Computed values

Within r2SCAN meta-GGA, NiBeSi3 in P3m1 is found to have a density of 3.29 g/cm³, an energy above competing phases of 234 meV/atom, a cohesive energy of 4.50 eV/atom and a states at Fermi level of 0.31 per eV per atom.
Within derived from HSE06+D3 and from r2SCAN's bands fitted to HSE06's (with spin-orbit coupling), molybdenum sulfide selenide in P6_3mc (temperature: 300, bands: hse06, carriers: holes, doping: 19) is found to have a theoretical band gap with spin-orbit coupling of 1.16 eV. Measurements on MoSeS (P3m1) find an optical gap of 1.68 eV (film, 1 layer, photoluminescence).
ScGa3Al2 in P4/mmm was studied in r2SCAN meta-GGA, where its mean ε2 of the transitions between bands from 800 to 2500 nm equals 66.4, its mean absorption of a small sphere in water from 700 to 1350 nm equals 2.5 μm² per μm³ and its mean absorption of a small sphere in water from 400 to 700 nm equals 7.6 μm² per μm³.
Within r2SCAN meta-GGA, KCN2H in Cm is found to have a density of 1.61 g/cm³, an energy above competing phases of 43 meV/atom and a cohesive energy of 4.43 eV/atom.
Sr3P4 in Fdd2 was studied in r2SCAN+rVV10, where its formation energy equals -1.2 eV/atom.
PdIn in P6/mmm was studied in r2SCAN+rVV10, where its formation energy equals -0.5 eV/atom. As measured, PdIn (Pm-3m) has a formation enthalpy of -122.8 kJ/mol, or -0.6364 eV/atom (powder, 320 K, liquid-tin solution calorimetry).
Within r2SCAN+rVV10, CaCu2Si2 in I4/mmm is found to have a share of sunlight that a flat surface absorbs of 43 %, a plasmonic quality −ε1/ε2 at 633 nm of 0.23, a reflectance at 633 nm of 44 %, a transmittance of daylight through a film 10 nm thick of 47 % and a contrast of the reflectance between polarisations at 633 nm of 15 points.
Within r2SCAN+rVV10, NaZn2GaTe4 in I-42m is found to have a density of 4.96 g/cm³, an energy above competing phases of 59 meV/atom and a cohesive energy of 2.75 eV/atom.
TiFe3 in Fm-3m was studied in r2SCAN meta-GGA, where its magnetic moment equals 1.4 μB/atom.
ZnGaSiN3 in Cc was studied in HSE06 hybrid DFT, where its volume equals 11 Å³/atom.
NaCuCO3 in P2_1/m was studied in r2SCAN+rVV10, where its density equals 3.65 g/cm³, its energy above competing phases equals 19 meV/atom and its cohesive energy equals 5.04 eV/atom.
LiLa2SbO6 in C2/m was studied in r2SCAN meta-GGA, where its energy above competing phases equals 11 meV/atom.
MgAg8Sb in P4/m was studied in r2SCAN meta-GGA, where its density equals 9.23 g/cm³, its energy above competing phases equals 58 meV/atom, its cohesive energy equals 2.75 eV/atom and its states at Fermi level equals 0.28 per eV per atom.
Within r2SCAN meta-GGA, BaAc2AgO5 in P4/mbm (remark: the magnetic order is undecided) is found to have a magnetic moment of 0.0 μB/atom.
Within mBJ, NaMgAs in P4/nmm is found to have a theoretical excess of the least direct gap over the band gap in mBJ of 0.00 eV.
Within r2SCAN meta-GGA, Li10Hf2MoN8 in C2/m is found to have a theoretical band gap of 2.4 eV.
Within r2SCAN meta-GGA, Sn2Ta2O7 in I4_1md is found to have a theoretical Kane energy of the transition across the least direct gap of 0.56 eV.
Within r2SCAN+rVV10, La2ZnO4 in I4/mmm is found to have a density of 6.67 g/cm³ and a cohesive energy of 6.16 eV/atom.
LiGeAsTe3 in P3m1 was studied in r2SCAN+rVV10, where its formation energy equals -0.3 eV/atom.
Within HSE06 hybrid DFT, 1T-zirconium(IV) sulfide in P-3m1 is found to have a theoretical least direct gap of 2.45 eV.
KCoC4O4 in R3 was studied in r2SCAN+rVV10, where its density equals 1.76 g/cm³, its energy above competing phases equals 342 meV/atom and its cohesive energy equals 5.66 eV/atom.
Hf3GeO8 in I-42m was studied in r2SCAN+rVV10, where its density equals 9.50 g/cm³, its energy above competing phases equals 11 meV/atom and its cohesive energy equals 7.28 eV/atom.
Within r2SCAN, of the electrons alone, at long wavelengths, TlAsTe2 in Cc is found to have a refractive index of 3.540 and a birefringence of 0.540.
Na5CaO2 in R-3m was studied in r2SCAN meta-GGA, where its theoretical band gap equals 0.0 eV.
KInBr2 in R-3m was studied in r2SCAN+rVV10, where its formation energy equals -1.3 eV/atom.
ScMo2AlC2 MAX phase was studied in r2SCAN meta-GGA, where its width of the hyperbolic range of photon energy equals 0.00 eV, its chroma C* equals 3, its lightness L* equals 71, its redness a* equals 1, its yellowness b* equals 2 and its least plasma energy over polarisations equals 2.44 eV.
Within r2SCAN+rVV10, calcium diantimonide in P2_1/m is found to have a magnetic moment of 0.0 μB/atom.
Nb2Zn5Ga in I4/mmm was studied in r2SCAN meta-GGA, where its formation energy equals -0.3 eV/atom.
Cd2ZnGe3O9 in P-3 was studied in r2SCAN meta-GGA, where its electronic permittivity by r2SCAN equals 4.15.
Within r2SCAN meta-GGA, magnesium cyanamide in P6_3/mmc is found to have a density of 2.46 g/cm³, an energy above competing phases of -316 meV/atom and a cohesive energy of 5.48 eV/atom.
Within r2SCAN meta-GGA, Rb3Lu2(AsO4)3 in Ia-3d is found to have a volume of 15 Å³/atom.
Within r2SCAN meta-GGA, KSi2P3 in P-4m2 is found to have a magnetic moment of 0.0 μB/atom.